First-principles data

AgCoY2 [P4/mmm] by PET-OMat-S (machine-learned potential) → C44 32.93 GPa, polycrystalline Poisson's ratio ν (Hill average) 0.306, polycrystalline longitudinal elastic wave velocity vl 4.124 km s⁻¹, shear sound speed (polycrystalline) 2.181 km s⁻¹, Debye characteristic temperature from elastic data 261.3 K
AlGa5P6 [R3] by r²SCAN+rVV10 → hole effective mass (harmonic mean over directions) 0.308 m0
Fe3SSe2 [P-6m2], -1.6% uniaxial strain along [1-100] by PBE → cell length a 3.670 angstrom, c-axis length 15.38 angstrom, mass per unit volume 6.564 g/cc, mean NN distance 2.409 angstrom, minimum first-shell distance around S 2.368 angstrom, maximum distance from S to its first-shell neighbors 2.484 angstrom
CoFe3Ni2 [P3m1] by BLYP → magnetic moment 1.48 μB per atom
Ti3CoSi3Ge [Pm] by PET-OMat-S (machine-learned potential) → formation enthalpy -0.51 eV atom⁻¹
AsCa3Sb [Pmm2], +2% (001) biaxial strain by PBE → mean atomic volume 37.7 Å^3/atom
rock salt rubidium fluoride [Fm-3m] by revPBE+SOC → theoretical minimum vertical band gap 6.151 eV [lab value: band gap 10.5 eV (rocksalt, 80 K, direct, Γ15(3/2)-Γ1 interband threshold, optical absorption)]
Ba2Ta2O7 [Fd-3m] by PBE (remark: without LO-TO splitting) → highest phonon wavenumber at q = 0 (without LO–TO splitting) 774 cm⁻¹
ordered MoS0.5Se1.5 [P-6m2], -0.75% (0001) biaxial strain by PBE+D3(BJ) → me* 0.63 m0
CaF4Zn [P4/mmm] by LDA → mean atomic volume 11.1 Å^3/atom [lab value: CaF4Zn (I41/a): volume 13.00 Å³/atom (diffraction)]
ordered In0.5Al0.5P [P3m1], in the InAlAs2 lattice by PBEsol → bulk modulus B0 45 GPa
S8TaV [P422], in the TaNbS8 lattice by MS2 (remark: doubtful) → magnetic moment 0.14 μB per atom
GeLi8O8Ti [Amm2] by PBEsol0 → theoretical minimum vertical band gap 6.867 eV
GeSeSnTe [P4/mmm] by PBEsol → bulk modulus B0 52 GPa
AlH4Th2 [I4/mcm] by r²SCAN+SOC → mean atomic volume 13.5 Å^3/atom
AlBi4CdSr2 [I-4m2] by PET-OMAD-S (machine-learned potential) → mean atomic volume 29.2 Å^3/atom
O6Si2Sn [C2/c], -0.5% (100) biaxial strain by HSE06@PBE → theoretical minimum vertical band gap 5.231 eV
Ge7Si5 [P3] by GFN1-xTB (tight binding) → bulk modulus B0 75 GPa
CInZr2 MAX phase [P6_3/mmc], +2% (0001) biaxial strain by PBEsol (remark: doubtful: the average over energy may be far from the value at the Fermi level itself, and can even change the other way) → density of states within about 0.2 eV of the Fermi energy 0.293 states/eV per atom
ordered Hf0.25Ti0.75O2 [Immm] by MACE-MPA-0 (machine-learned potential) → formation enthalpy -3.30 eV atom⁻¹
Ba2O6SnZr [P4/mmm] by PBE → mean atomic volume 14.9 Å^3/atom
Ga2Li2Sr [I4/mmm] by PBEsol → density of states within about 0.2 eV of the Fermi energy 0.311 states/eV per atom
CuSe [P4/nmm], -2.25% uniaxial strain along [100], other dimensions held by LDA → density of states within about 0.2 eV of the Fermi energy 0.650 states/eV per atom, avg. Fermi velocity vF 4.927 10⁵ m/s
ordered Hf0.5Ti0.5I4 [P2] by HSE06 → theoretical minimum vertical band gap 2.005 eV
O4SnTi [Pnc2], ε_[010] = -0.8%, uniaxial by PBE (remark: without LO-TO splitting) → highest phonon wavenumber at q = 0 (without LO–TO splitting) 755 cm⁻¹
zinc germanium nitride (ZnGeN2) [P2_1/c] by PBE → mean atomic volume 12.5 Å^3/atom [lab value: ZnGeN2 (Pna21): volume 11.40 Å³/atom (diffraction)]
TiGe2TaO6 [Fm-3m], at 16 GPa by LDA (VWN) → density of states within about 0.2 eV of the Fermi energy 0.399 states/eV per atom
AgAuPd6Sn4 [P-3m1], at a pressure of 6 GPa by LDA → theoretical Eg 0.00 eV
1T-platinum diselenide, -0.75% (0001) biaxial strain by PBE+D3(BJ) → theoretical Eg 0.00 eV [lab value: PtSe2 (1T, P-3m1): band gap 0.62 eV (film, bilayer, scanning tunneling spectroscopy)]
Al2PAs [R3m] by MACE-MPA-0 (machine-learned potential) (remark: without LO-TO splitting) → highest phonon wavenumber at q = 0 (without LO–TO splitting) 396 cm⁻¹
zirconium nitride fluoride (ZrNF) [P4_2/mmc] by PBEsol → mean atomic volume 11.3 Å^3/atom
CGe2Sn3 [P3m1], -2.4% (0001) biaxial strain by optB88-vdW → mean atomic volume 23.6 Å^3/atom